chalcopyrite silver aluminum ditelluride was studied in r²SCAN with independent particles and HSE06's gap, where absorption reaches 1 per μm, where its photon energy at which absorption reaches 1 per μm equals 2.27 eV.

TbSF in P4/nmm was studied in HSE06 (remark: 4f levels left out), where its computed band gap equals 2.2 eV.

Within r²SCAN, the (20-21) surface of Sc3SnN2 in P63/mmc is found to have a surface energy of 1.4 J/m2.

Within PBEsol, with HSE06's band energies, MgBeTe2 in I-42d is found to have an acoustic phonons' share of the holes' resistance, to the nearest 5% of 5 %, a momentum relaxation time of holes of 38 fs, a hole mobility along c, where the crystal is tetragonal, trigonal or hexagonal of 120 cm²/(V s), a hole mobility from full matrix elements, along the best axis of 120 cm²/(V s), a size of the Seebeck coefficient with 10¹⁸ holes per cm³, by that model of 420 μV/K and a holes' density-of-states mass on HSE06's bands of 0.67 mₑ.

Within r²SCAN+U, Li2NiMn(PO4)2 in P21/m is found to have a volume of 10 Å³/atom.

ScInS3 in R3m was studied in r²SCAN+rVV10, where its formation energy equals -1.4 eV/atom.

Ta3Nb2Ru in Imma was studied in r²SCAN, where its magnetic moment equals 0.0 μB/atom.

YMgNi4 in F-43m was studied in r²SCAN (remark: the magnetic order is undecided), where its magnetic moment equals 0.1 μB/atom.

ZnGa2S4 (zinc gallium sulfide) in P-42m was studied in strained cells' levels (r²SCAN, without spin-orbit coupling), where its electrons' deformation potential equals 5.5 eV.

Measurements on MoTe2 (P63/mmc) find a smallest direct gap of 1.06 eV (roughly, as the A exciton's energy, at an unstated temperature, by spectroscopic ellipsometry, on exfoliated multilayer flakes). Within G0W0@r²SCAN, MoTe2 (molybdenum(IV) telluride) in P6_3/mmc (start: r²SCAN) is found to have a least direct gap by G0W0 from r2SCAN of 1.34 eV and an excess of the least direct gap over the band gap by G0W0 from r2SCAN of 0.54 eV.

Within r²SCAN, CaLaPt2P2 in P-6m2 is found to have a shear modulus of 47 GPa and a Young's modulus of 123 GPa.

Within r²SCAN, the (101) surface of La3Ta2N6 in I4/mmm is found to have a work function of 2.5 eV.